Simulation summary

Within Tersoff (force field), SiGe [I-4m2] is found to have a shear modulus (Hill average) of 55.49 GPa, a Young's modulus (Hill average) of 137.1 GPa, an elastic constant C11 of 168.8 GPa, an elastic constant C12 of 31.78 GPa, an elastic constant C13 of 59.21 GPa and an elastic constant C33 of 138.4 GPa.
Within PET-OMat-S (machine-learned potential), Pb2FeCoO6 [Fm-3m] is found to have a shear modulus (Hill average) of 54.05 GPa, a Young's modulus (Hill average) of 141.1 GPa, an elastic constant C11 of 160.8 GPa, an elastic constant C12 of 100.8 GPa, an elastic constant C44 of 80.09 GPa and a Poisson's ratio (Hill average) of 0.305.
Within PBE+D3(BJ), yttrium(III) selenide [R3̄m] (in the La₂Se₃ lattice) is found to have a shear modulus (Hill average) of 9.74 GPa, a Young's modulus (Hill average) of 21.88 GPa, an elastic constant C11 of 49.80 GPa, an elastic constant C12 of 9.17 GPa and an elastic constant C13 of -0.56 GPa.
Within SevenNet-l3i5+D3(BJ) (machine-learned potential), Ba2PbSnO6 [Fm-3m] is found to have a shear modulus (Hill average) of 76.48 GPa, a Young's modulus (Hill average) of 192.1 GPa, an elastic constant C11 of 245.8 GPa, an elastic constant C12 of 73.81 GPa, an elastic constant C44 of 70.71 GPa and a Poisson's ratio (Hill average) of 0.256.
ScCuOTe [Pmm2] was studied in DFT-PBE (remark: doubtful), where its shear modulus (Hill average) equals 35.76 GPa, its Young's modulus (Hill average) equals 92.40 GPa, its Poisson's ratio (Hill average) equals 0.292, its longitudinal speed of sound in a polycrystal equals 4.660 km/s, its transverse speed of sound in a polycrystal equals 2.526 km/s and its elastic Debye temperature equals 316.3 K.
cubic gallium phosphide was studied in PET-MAD-S 1.6 (machine-learned potential), where its shear modulus (Hill average) equals 49.11 GPa, its Young's modulus (Hill average) equals 121.7 GPa, its elastic constant C11 equals 122.4 GPa, its elastic constant C12 equals 55.63 GPa, its elastic constant C44 equals 63.59 GPa and its Poisson's ratio (Hill average) equals 0.239. Experimentally, it has a shear modulus of 56.5 GPa, a Young's modulus of 140 GPa, a C11 of 141.2 GPa (single crystal, 300 K), a C12 of 62.53 GPa (zincblende, single crystal, 300 K, n-type, 1-8e16 cm-3), a C44 of 70.33 GPa (single crystal, 300 K) and a Poisson's ratio of 0.307 (zincblende).
Within PET-OMat-S (machine-learned potential), calcite-type indium borate is found to have a shear modulus (Hill average) of 69.93 GPa, a Young's modulus (Hill average) of 181.4 GPa, an elastic constant C11 of 298.7 GPa, an elastic constant C12 of 121.9 GPa, an elastic constant C13 of 95.48 GPa and an elastic constant C33 of 175.7 GPa.
RuTiBa₂O₆ [P4/mmm] was studied in MACE-MPA-0 (machine-learned potential), where its shear modulus (Hill average) equals 76.77 GPa, its Young's modulus (Hill average) equals 198.9 GPa, its elastic constant C11 equals 265.9 GPa, its elastic constant C12 equals 97.73 GPa, its elastic constant C13 equals 120.6 GPa and its elastic constant C33 equals 247.3 GPa.
Within MEAM (force field), Fe7Co5Ni2 [Cmmm] is found to have a shear modulus (Hill average) of 49.40 GPa and a Young's modulus (Hill average) of 137.1 GPa.
Within PET-OMat-S (machine-learned potential), tetragonal thallium monoselenide is found to have a shear modulus (Hill average) of 7.67 GPa, a Young's modulus (Hill average) of 20.42 GPa, an elastic constant C11 of 29.67 GPa, an elastic constant C12 of 13.28 GPa, an elastic constant C13 of 10.78 GPa and an elastic constant C33 of 56.73 GPa.
Within DFT-r2SCAN, magnesium tin nitride [P3m1] is found to have a shear modulus (Hill average) of 62.86 GPa, a Young's modulus (Hill average) of 161.7 GPa, an elastic constant C11 of 228.5 GPa, an elastic constant C12 of 94.10 GPa, an elastic constant C13 of 71.20 GPa and an elastic constant C33 of 207.1 GPa.
Ti₃Hf₂C₅ [R3̄m] was studied in PET-MAD-S 1.6 (machine-learned potential), where its shear modulus (Hill average) equals 178.2 GPa, its Young's modulus (Hill average) equals 423.4 GPa, its elastic constant C11 equals 467.0 GPa, its elastic constant C12 equals 113.2 GPa, its elastic constant C13 equals 107.7 GPa and its elastic constant C33 equals 444.7 GPa.
W4SSe6Te [Cm] was studied in PET-OMat-S+D3(BJ) (machine-learned potential), where its shear modulus (Hill average) equals 35.48 GPa, its Young's modulus (Hill average) equals 87.69 GPa and its Poisson's ratio (Hill average) equals 0.236.
rutile titanium dioxide was studied in DFT-PBE, where its shear modulus (Hill average) equals 109.1 GPa, its Young's modulus (Hill average) equals 278.4 GPa, its elastic constant C11 equals 258.0 GPa, its elastic constant C12 equals 169.0 GPa and its elastic constant C13 equals 146.9 GPa. Experiment gives it a shear modulus of 115 GPa (rutile), a Young's modulus of 283 GPa (rutile, ceramic), a C11 of 273 GPa (rutile, single crystal, 293 K), a C12 of 180.8 GPa (rutile, single crystal) and a C13 of 149 GPa (rutile, single crystal, 293 K).
alpha-GeTe [R3m] was studied in RPBE, where its shear modulus (Hill average) equals 18.34 GPa, its Young's modulus (Hill average) equals 43.91 GPa, its elastic constant C11 equals 75.52 GPa, its elastic constant C12 equals 16.17 GPa and its elastic constant C13 equals 12.62 GPa. Measurements on it find a shear modulus of 20 GPa (resonant ultrasound spectroscopy at room temperature) and a Young's modulus of 58.5 GPa (rhombohedral, ceramic, 300 K, derived from ultrasonic sound velocities).
Within CHGNet 0.3.0 (machine-learned potential), bismuth scandate [R3c] (external pressure of 5 GPa) is found to have a shear modulus (Hill average) of 30.44 GPa, a Young's modulus (Hill average) of 84.41 GPa, an elastic constant C11 of 198.9 GPa, an elastic constant C12 of 148.7 GPa, an elastic constant C13 of 93.44 GPa and an elastic constant C33 of 122.9 GPa.
Within EAM (force field), Cu2Co3Ni3 [P4mm] is found to have a shear modulus (Hill average) of 72.27 GPa, a Young's modulus (Hill average) of 189.6 GPa, an elastic constant C11 of 220.5 GPa, an elastic constant C12 of 142.0 GPa, an elastic constant C13 of 141.9 GPa and an elastic constant C33 of 219.9 GPa.
TaNbC₂ [P4/mmm] (in the ZrTaC₂ lattice) was studied in PET-OMAD-S (machine-learned potential), where its shear modulus (Hill average) equals 125.4 GPa, its Young's modulus (Hill average) equals 318.1 GPa, its elastic constant C11 equals 385.6 GPa, its elastic constant C12 equals 180.6 GPa, its elastic constant C13 equals 114.3 GPa and its elastic constant C33 equals 472.7 GPa.
Cu₂PtCo [P4mm] was studied in EAM (force field), where its shear modulus (Hill average) equals 50.77 GPa, its Young's modulus (Hill average) equals 136.8 GPa, its elastic constant C11 equals 223.7 GPa, its elastic constant C12 equals 91.90 GPa, its elastic constant C13 equals 134.1 GPa and its elastic constant C33 equals 178.8 GPa.
Within PET-OMat-S (machine-learned potential), α-PbO2 [Pbcn] is found to have a shear modulus (Hill average) of 39.12 GPa, a Young's modulus (Hill average) of 104.1 GPa, a Poisson's ratio (Hill average) of 0.331, a longitudinal speed of sound in a polycrystal of 4.101 km/s, a transverse speed of sound in a polycrystal of 2.062 km/s and an elastic Debye temperature of 283.1 K.
GeSi₃ [P4̄m2] was studied in GFN1-xTB (tight binding), where its shear modulus (Hill average) equals 42.76 GPa, its Young's modulus (Hill average) equals 109.1 GPa, its elastic constant C11 equals 144.2 GPa, its elastic constant C12 equals 38.38 GPa, its elastic constant C13 equals 60.13 GPa and its elastic constant C33 equals 123.2 GPa.
Within DFT-r2SCAN, PtNi [P4/mmm] (in the NiFe lattice) (remark: doubtful) is found to have a shear modulus (Hill average) of 182.5 GPa, a Young's modulus (Hill average) of 489.2 GPa, an elastic constant C11 of 928.2 GPa, an elastic constant C12 of 306.0 GPa, an elastic constant C13 of 398.1 GPa and an elastic constant C33 of 599.1 GPa.
Cd3In2O6 [R3m] was studied in MACE-MPA-0 (machine-learned potential), where its shear modulus (Hill average) equals 25.26 GPa, its Young's modulus (Hill average) equals 70.52 GPa, its elastic constant C11 equals 150.4 GPa, its elastic constant C12 equals 110.2 GPa, its elastic constant C13 equals 80.68 GPa and its elastic constant C33 equals 172.3 GPa.
Within SevenNet-l3i5 (machine-learned potential), Ni3TlTe3 [P63/m] is found to have a shear modulus (Hill average) of 8.25 GPa, a Young's modulus (Hill average) of 22.84 GPa, an elastic constant C11 of 43.03 GPa, an elastic constant C12 of 31.64 GPa, an elastic constant C13 of 21.49 GPa and an elastic constant C33 of 61.80 GPa.
Within PET-OMat-S (machine-learned potential), MoIrO₅ [Amm2] is found to have a shear modulus (Hill average) of 79.26 GPa, a Young's modulus (Hill average) of 207.3 GPa, a Poisson's ratio (Hill average) of 0.307, a longitudinal speed of sound in a polycrystal of 6.611 km/s, a transverse speed of sound in a polycrystal of 3.486 km/s and an elastic Debye temperature of 488.7 K.
Within SevenNet-l3i5 (machine-learned potential), MoNi [P4/mmm] is found to have a shear modulus (Hill average) of 57.19 GPa and a Young's modulus (Hill average) of 160.7 GPa.
zinc-blende cadmium sulfide was studied in DFT-PBE, where its shear modulus (Hill average) equals 17.35 GPa, its Young's modulus (Hill average) equals 46.99 GPa, its elastic constant C11 equals 66.84 GPa, its elastic constant C12 equals 47.38 GPa and its elastic constant C44 equals 25.54 GPa. As measured, CdS (hexagonal, P63mc) has a shear modulus of 15 GPa (polycrystal, 293 K) and a Young's modulus of 42 GPa (293 K, polycrystal average from single-crystal data).
Within DFT (LDA), wurtzite indium antimonide is found to have a shear modulus (Hill average) of 21.80 GPa, a Young's modulus (Hill average) of 56.54 GPa, an elastic constant C11 of 77.73 GPa, an elastic constant C12 of 33.95 GPa, an elastic constant C13 of 25.54 GPa and an elastic constant C33 of 91.42 GPa. In experiments on InSb (F-43m), the shear modulus is 23 GPa (isotropic average). In experiments on InSb (zincblende, F-43m), the Young's modulus is 61.9 GPa (isotropic polycrystal average).
Nb₅Hf₃N₈ [Fmm2] was studied in MACE-MPA-0 (machine-learned potential), where its shear modulus (Hill average) equals 167.8 GPa, its Young's modulus (Hill average) equals 429.8 GPa, its Poisson's ratio (Hill average) equals 0.281, its longitudinal speed of sound in a polycrystal equals 7.261 km/s, its transverse speed of sound in a polycrystal equals 4.010 km/s and its elastic Debye temperature equals 597.1 K.
Within optB88-vdW, silicon diselenide [Ibam] (in the SiS₂ lattice) is found to have a shear modulus (Hill average) of 12.58 GPa and a Young's modulus (Hill average) of 34.11 GPa.
Within MACE-MPA-0 (machine-learned potential), Sn₂BiKO₆ [P4/mmm] is found to have a shear modulus (Hill average) of 74.08 GPa, a Young's modulus (Hill average) of 189.3 GPa, an elastic constant C11 of 245.7 GPa, an elastic constant C12 of 75.33 GPa, an elastic constant C13 of 87.51 GPa and an elastic constant C33 of 289.9 GPa.
KC [Immm] was studied in PET-OMAD-S (machine-learned potential), where its shear modulus (Hill average) equals 6.65 GPa, its Young's modulus (Hill average) equals 17.88 GPa, its energy relative to the I41/acd structure equals 2.680 meV/atom, its Poisson's ratio (Hill average) equals 0.344, its longitudinal speed of sound in a polycrystal equals 4.101 km/s and its transverse speed of sound in a polycrystal equals 1.997 km/s.